{"formula": "BaMg(CO3)2", "sg": "R-3c", "xc": "r2SCAN shifted to the HSE06 gap", "static refractive index n(0)": 1.64, "high-frequency dielectric constant": 2.70, "real part of the complex refractive index at 589 nm": 1.66, "long-wavelength refractive-index anisotropy": 0.161, "Δn at 589 nm": 0.169, "Abbe coefficient": 69, "measured": "refractive index = 1.519 (at 589 nm, along c, 298 K, immersion)"}